Calculated properties

When Ti6IrBi in Pm-3 (at 6 GPa) is calculated with HSEsol+SOC, the average volume per atom is 16 A^3/atom.
When orthorhombic RuGa₂ in Fddd, No. 70 ((001) plane strained biaxially by -0.5%) is calculated with PBEsol, the average volume per atom is 14 A^3/atom.
When monoclinic Ba₂BiTaO₆ in C2/m, No. 12 is calculated with rev-vdW-DF2, the average volume per atom is 16 A^3/atom.
We ran MACE-MPA-0 (machine-learned potential) on tetragonal FePt₂Ni in P4/mmm, No. 123 ([100] axis strained uniaxially by +0.5%) and found that its average volume per atom is 14 A^3/atom.
We ran PET-OMAD-S+D3(BJ) (machine-learned potential) on triclinic C₁₈H₁₀Cl₂O₂S₂ in P1̄, No. 2 ([100] axis strained uniaxially by +1.5%) and found that its average volume per atom is 11 A^3/atom. In the lab, unstrained C18H10Cl2O2S2 (P-1) shows a volume of 11.20 Å³/atom (130 K, diffraction).
When trigonal WMo₂TiSe₈ in P3m1, No. 156 ([112̄0] axis strained uniaxially by +1.2%) is calculated with rVV10, the average volume per atom is 22 A^3/atom.
We ran rev-vdW-DF2 on trigonal Sn₃S₂Se₄ in P3m1, No. 156 and found that its average volume per atom is 25 A^3/atom.
We ran PBEsol on orthorhombic-I ZrO₂ ((001) plane strained biaxially by +0.8%) and found that its average volume per atom is 11 A^3/atom. Measurements on unstrained ZrO2 (P21/c) find a volume of 11.70 Å³/atom (diffraction).
When W2V2STe7 in P3m1 (-1% biaxial strain in the (0001) plane) is calculated with rev-vdW-DF2, the average volume per atom is 24 A^3/atom.
When orthorhombic BaGa₄O₇ in Pmn2₁, No. 31 ((001) plane strained biaxially by -1%) is calculated with HSE06, the average volume per atom is 15 A^3/atom.
We ran HSE06 on rhombohedral ordered In₀.₇₅Ga₀.₂₅N in R3̄m, No. 166 and found that its average volume per atom is 12 A^3/atom.
When orthorhombic Li₃ClI₂ in Imm2, No. 44 is calculated with r²SCAN, the average volume per atom is 28 A^3/atom.
When tetragonal Sr₃Ga₂Cu₂O₅Se₂ in I4/mmm, No. 139 ([100] axis strained uniaxially by -0.5%) is calculated with PBEsol, the average volume per atom is 15 A^3/atom.
We ran r²SCAN+D3(BJ) on 2H-TaSe₂ ([11̄00] axis strained uniaxially by -2.4%) and found that its average volume per atom is 22 A^3/atom. In the lab, unstrained TaSe2 (P63/mmc) shows a volume of 21.58 Å³/atom (diffraction).
When triclinic C₁₉H₁₄F₆N₂ in P1̄, No. 2 (at a pressure of 1.5 GPa) is calculated with HSE06+D3, the average volume per atom is 9 A^3/atom. As measured, C19H14F6N2 (P-1) at ambient pressure has a volume of 10.38 Å³/atom (90 K, diffraction).
We ran GFN1-xTB (tight binding) on hexagonal W₂MoSe₆ in P6̄m2, No. 187 (at a pressure of 1 GPa) and found that its average volume per atom is 19 A^3/atom.
We ran PET-OMat-S (machine-learned potential) on trigonal SnTi₃C₂Se₂ in P3m1, No. 156 and found that its average volume per atom is 16 A^3/atom.
We ran PET-OMat-S (machine-learned potential) on monoclinic Ba₃Au₂P₄ in C2/m, No. 12 and found that its average volume per atom is 26 A^3/atom.
We ran r²SCAN on orthorhombic ScFeC₂ in Amm2, No. 38 (remark: doubtful) and found that its average volume per atom is 11 A^3/atom.
When tetragonal Ta₂MnPt₉ in P4/mmm, No. 123 is calculated with SevenNet-l3i5 (machine-learned potential), the average volume per atom is 16 A^3/atom.
When tetragonal Pd₅ZnBi in P4/mmm, No. 123 is calculated with PET-MAD-S 1.6 (machine-learned potential), the average volume per atom is 17 A^3/atom.
We ran HSE06+D3 on monoclinic ordered AlCl₀.₅Br₂.₅ in Pm, No. 6 and found that its average volume per atom is 37 A^3/atom.
We ran MS0 on NbMoAlC in P-3m1 and found that its average volume per atom is 14 A^3/atom.
We ran HSE06 on rhombohedral SrMg₂V₂O₈ in R3m, No. 160 and found that its average volume per atom is 12 A^3/atom.